DFT results

PSbSnZn in #25; r2SCAN; density 5.215 g/cm^3; nearest-neighbor distance averaged over all atoms 2.508 Å; a-axis lattice constant 4.221 Å; b-axis length 4.238 Å; lattice parameter c 5.996 Å; Sb-site bond length averaged over the 4 nearest neighbours 2.694 Å
2H-germanium, +1.5% biaxial strain in the (0001) plane, other dimensions held; SevenNet-l3i5 (machine-learned potential); lowest zone-center optical phonon frequency (negative if imaginary) 67.11 cm-1
bismuth monoselenide (BiSe) in #194; PET-OMat-S (machine-learned potential); mean atomic volume 28 Å³ per atom [experiment: BiSe (Fm-3m): volume = 26.87 Å³/atom (diffraction)]
B2NP in P3m1, +2% biaxial strain in the (11-20) plane; GFN1-xTB (tight binding); lowest zone-center optical phonon frequency (negative if imaginary) 272.5 cm-1
Ge₆PbSn in #6, +2% biaxial strain in the (100) plane; PBEsol; electronic DOS in a window of about ±0.2 eV centered on the Fermi energy 0.125 states/eV per atom
magnesium aluminate (MgAl₂O₄) in #160; PBEsol; mean atomic volume 9 Å³ per atom [experiment: MgAl2O4 (Fd-3m): volume = 9.87 Å³/atom (diffraction)]
ordered Sn₀.₅Si₀.₅O₂ in #4; PBE; ΔHf -2.1 eV/atom
Zr2CP in P4/mmm; MACE-MPA-0 (machine-learned potential); arithmetic mean of the Voigt and Reuss shear moduli 106.1 GPa; Hill-averaged Young's modulus 258.9 GPa; elastic stiffness coefficient c11 290.7 GPa; elastic stiffness coefficient c12 129.3 GPa; elastic stiffness coefficient c13 45.20 GPa; elastic stiffness coefficient c33 369.1 GPa
CuAu-ordered GaInP2 in P-4m2, +0.8% biaxial strain in the (001) plane; GFN1-xTB (tight binding); mean atomic volume 24 Å³ per atom
GaAlAs2 in P3m1, +2% biaxial strain in the (0001) plane; SevenNet-0+D3(BJ) (machine-learned potential); mean atomic volume 23 Å³ per atom
SnSi2Ge3 in Imm2, -2% uniaxial strain along [010]; PBEsol (remark: doubtful: the gap is so narrow that the bands may be inverted); hole eff. mass (directional harmonic avg.) 0.093 m0
Cr₂S₄Ti in #12, -2% uniaxial strain along [001]; PBEsol; magnetization M 0.8 μB per atom